V8MnAu2Al in Pmmm by PBE => volume 14.2 Å³/atom
Ba2CoAuN2 in Pmmm by PBEsol => volume 19.5 Å³/atom
PbCd2ZnSe4 (lead cadmium zinc selenide) in Cm, -0.8% biaxial strain in the (010) plane by r2SCAN => volume 28.7 Å³/atom
rhombohedral P, -3% biaxial strain in the (0001) plane by PBEsol+D3(BJ) (remark: doubtful: it relaxed to a cell whose proportions differ from the given one's by over 8%) => volume 13.3 Å³/atom [observed: unstrained P (Cmce): volume = 19.03 Å³/atom (293 K, diffraction)]
CeS2 in P4/nmm by PBEsol => volume 20.1 Å³/atom [observed: CeS2 (Pnma): volume = 22.42 Å³/atom (diffraction)]
Ba-Cu-Pd-Zn compound Ba8Cu3Pd3Zn2 in P1 by PBEsol => volume 30.8 Å³/atom
TiNbAl6 in C2/m by r2SCAN => volume 15.7 Å³/atom
Ir-Co-Rh-Al compound IrCoRhAl4 in Amm2, +2% biaxial strain in the (001) plane by r2SCAN => volume 14.5 Å³/atom
CrB-type VB by SCAN+rVV10 => volume 8.9 Å³/atom [observed: volume = 9.16 Å³/atom (295 K, diffraction)]
TiSTe in I212121 by MACE-MPA-0 (machine-learned potential) => volume 32.2 Å³/atom
V-Mo-Fe compound V6MoFe in P4/mmm by PBEsol => volume 12.7 Å³/atom
Mo-Co compound Mo7Co6 in R-3m by r2SCAN => volume 12.9 Å³/atom
V2Pt3 in I4/mmm by optB88-vdW => volume 14.6 Å³/atom
Ti-Ta-Co compound TiTaCo in Fmmm, +3% biaxial strain in the (010) plane by PET-MAD-S 1.6 (machine-learned potential) => volume 15.2 Å³/atom
Ge3Bi2Se3Te3 in R3m by rev-vdW-DF2 => volume 28.1 Å³/atom
C11H7N in P21, +0.75% biaxial strain in the (001) plane by r²SCAN+D4 => volume 10.1 Å³/atom [observed: unstrained C11H7N (P21): volume = 10.20 Å³/atom (100 K, diffraction)]